BEEF-vdW gives Rb2Zn3(SeO3)4 (space group P21/c) a cell volume per atom of 19.1 Å³ per atom. Experimentally, it has a volume of 17.32 Å³/atom (293 K, diffraction).

r²SCAN gives NiSO4 (space group Cmcm) a cell volume per atom of 10.6 Å³ per atom. In the lab, it shows a volume of 10.68 Å³/atom (diffraction).

LDA predicts that Cr2GaC (space group P6_3/mmc) has a cell volume per atom of 10.5 Å³ per atom.

r2SCAN0 gives SrCrO4 (space group P2_1/c) a cell volume per atom of 14.1 Å³ per atom. As measured, SrCrO4 (P21/c) has a volume of 14.26 Å³/atom (diffraction).

r2SCAN0 predicts that bcc V has a cell volume per atom of 13.7 Å³ per atom. When V (Im-3m) is measured, the volume is 13.88 Å³/atom (diffraction).

r2SCAN+rVV10 gives reedmergnerite (NaSi3BO8) a cell volume per atom of 11.1 Å³ per atom. In the lab, it shows a volume of 11.33 Å³/atom (diffraction).

MS2 predicts that CsCl-type RuGa has a cell volume per atom of 13.4 Å³ per atom. Experimentally, it has a volume of 13.64 Å³/atom (diffraction).

r2SCAN+D3 gives RbBO2 (space group R-3c) a cell volume per atom of 15.8 Å³ per atom. Experimentally, it has a volume of 16.12 Å³/atom (293 K, diffraction).

revPBE gives phenacite-type Li2MoO4 a cell volume per atom of 14.7 Å³ per atom. In the lab, it shows a volume of 13.49 Å³/atom (150 K, diffraction).

PBE0 predicts that α-Pt2Si has a cell volume per atom of 15.3 Å³ per atom. In the lab, Pt2Si (I4/mmm) shows a volume of 15.49 Å³/atom (diffraction).

r²SCAN gives rhombohedral BiI3 a cell volume per atom of 46.5 Å³ per atom. Measurements on it find a volume of 42.23 Å³/atom (diffraction).

vdW-DF2 predicts that Ni3Sn4 (space group C2/m) has a cell volume per atom of 20.6 Å³ per atom. As measured, Ni3Sn4 (C2/m) has a volume of 17.86 Å³/atom (diffraction).

rVV10 predicts that L12 LuPd3 has a cell volume per atom of 17.4 Å³ per atom. When LuPd3 (Pm-3m) is measured, the volume is 16.43 Å³/atom (diffraction).

AM05 gives rock-salt NdN a cell volume per atom of 16.7 Å³ per atom. Experimentally, it has a volume of 16.58 Å³/atom (diffraction).

r2SCAN0 gives Li2In2SiSe6 (space group Cc) a cell volume per atom of 25.6 Å³ per atom. Experiment gives it a volume of 25.07 Å³/atom (296 K, diffraction).

GGA-PBE gives calcite-type VBO3 a cell volume per atom of 9.1 Å³ per atom. When it is measured, the volume is 8.64 Å³/atom (diffraction).

MACE-MPA-0 (a learned potential that was trained on PBE), at its own relaxed structure and not DFT's gives AlB2-type LuB2 (space group P6/mmm) a cell volume per atom of 11.2 Å³ per atom. Experimentally, it has a volume of 11.26 Å³/atom (diffraction).

PBE0 predicts that wurtzite CdSe has a cell volume per atom of 29.0 Å³ per atom. In the lab, CdSe (P63mc) shows a volume of 28.05 Å³/atom (diffraction).

PBE0 predicts that orthorhombic FeSi2 has a cell volume per atom of 12.0 Å³ per atom. In experiments on FeSi2 (Cmce), the volume is 12.54 Å³/atom (diffraction).

vdW-DF2 gives CdCl2 (space group R-3m) a cell volume per atom of 27.3 Å³ per atom. As measured, it has a volume of 24.94 Å³/atom (diffraction).

AM05 gives rock-salt NaCl (space group Fm-3m) a cell volume per atom of 22.9 Å³ per atom. Measurements on it find a volume of 22.19 Å³/atom (diffraction).

GGA-PBEsol gives perovskite CaSnO3 a cell volume per atom of 12.3 Å³ per atom. Measurements on it find a volume of 12.42 Å³/atom (diffraction).

MACE-MPA-0 (a learned potential that was trained on PBE), at its own relaxed structure and not DFT's gives B2 PdAl a cell volume per atom of 14.3 Å³ per atom.

HSE predicts that jalpaite Ag3CuS2 has a cell volume per atom of 19.3 Å³ per atom. Experimentally, Ag3CuS2 (I41/amd) has a volume of 18.41 Å³/atom (diffraction).

r2SCAN+rVV10 gives half-Heusler ZrNiSn (space group F-43m) a cell volume per atom of 18.9 Å³ per atom. Measurements on it find a volume of 18.91 Å³/atom (diffraction).

PBE+D3 predicts that Pb3Bi2S6 (space group Cmcm) has a cell volume per atom of 25.6 Å³ per atom. When it is measured, the volume is 25.89 Å³/atom (diffraction).

OFR2 gives tetragonal Na3SbS4 (space group P-42_1c) a cell volume per atom of 22.4 Å³ per atom. When it is measured, the volume is 23.39 Å³/atom (diffraction).

PET-OMATPES (a learned potential that was trained on r2SCAN), at its own relaxed structure and not DFT's gives K2Si4O9 (space group P63/m) a cell volume per atom of 12.0 Å³ per atom. Measurements on it find a volume of 12.00 Å³/atom (diffraction).

SCAN gives MgCu2-type ScAl2 a cell volume per atom of 17.9 Å³ per atom.

revPBE predicts that Sc2Co (space group I4/mcm) has a cell volume per atom of 19.1 Å³ per atom. Measurements on Sc2Co (I4/mcm) find a volume of 19.04 Å³/atom (diffraction).

r²SCAN predicts that HfAg (space group P4/nmm) has a cell volume per atom of 19.3 Å³ per atom.

vdW-DF-cx predicts that Cu3PS4 (space group Pmn2_1) has a cell volume per atom of 17.0 Å³ per atom. As measured, it has a volume of 17.52 Å³/atom (diffraction).